formula, symmetry, system, theory, remark, volume [Å³ per atom], observed
Ba2Zn3CdO6, C2, -, WC, -, 14, -
ZnHgSe2, "R3m, #160", -, Stillinger-Weber (force field), -, 25, -
Co2IrTi, "P4/mmm, #123", -, SCAN, -, 12, -
Pd2TiMg, "Fm-3m, #225", -, SevenNet-0 (machine-learned potential), -, 16, -
Sc4S, R-3m, at 2 GPa, MACE-MPA-0 (machine-learned potential), -, 22, -
Zr2La2O5Te2, "I4/mmm, #139", under 6 GPa pressure, PBEsol, -, 19, -
NiIr5, "P4/mmm, #123", ε_biax = -2% in the (110) plane, PBEsol, -, 13, -
tetragonal PbBaO3, "I4/mcm, #140", ε_biax = +1% in the (100) plane, r2SCAN, -, 16, unstrained PbBaO3 (C2/m): volume 15.47 Å³/atom (diffraction)
InZrHf2C, "P4/mmm, #123", -, SG4, -, 18, -
BiTi2Sb3, "Fmm2, #42", -, r2SCAN+rVV10, -, 22, -
Fe2Sr2OS2Cl2, "I4/mmm, #139", "ε_[001] = -2%, uniaxial", PBEsol, -, 18, -
TiHf2Se3Te3, "P3m1, #156", under 1.5 GPa pressure, r2SCAN+D3(BJ), -, 26, -
CaSrSe6, "P-4, #81", -, LDA, -, 23, -
Rh2TiHfBa2P4, "C222, #21", -, r2SCAN+SOC, -, 21, -
Mg3GeN, "Pm-3m, #221", -, PBEsol, -, 15, -
Ca3BaTe4, "P4/mmm, #123", -, r2SCAN, -, 36, -
BiHgKF6, "P-6, #174", -, r2SCAN, -, 14, -
Ni3Fe3SbAs2, "P-62m, #189", -, HSE06, not the ground state, 14, -
AlGaIn4N6, "P3m1, #156", -, optB88-vdW, -, 15, -
B2NP, P-4m2, +3% biaxial strain in the (110) plane, PBEsol, -, 9, -
Co4TiGe3, "I4/mmm, #139", -, PBEsol, -, 12, -
TeSe2, C2, -, r2SCAN+rVV10, -, 29, -
PbHgMg2, "Fm-3m, #225", -, r2SCAN, -, 23, -
Ga5AlP4Bi2, "Pmm2, #25", -, N12, -, 23, -
AlCo2La2, "Immm, #71", -, r2SCAN, -, 21, -
MoCaSrBaO6, "F-43m, #216", -, PET-OMAD-S+D3(BJ) (machine-learned potential), -, 14, -
Al3Nb, "Pm-3m, #221", -, vdW-DF3-opt2, -, 16, -
Cu6PdGe, "P-6m2, #187", -, PBEsol, -, 12, -
Lu2PbCl2, R-3m, -, r2SCAN+rVV10, -, 27, -
Mo2WTa2, "I4mm, #107", -, r2SCAN+SOC, -, 16, -
WLaN3, "Pmc21, #26", -, r2SCAN, -, 13, -
CoNiP, P4/nmm, -, PBEsol, -, 11, -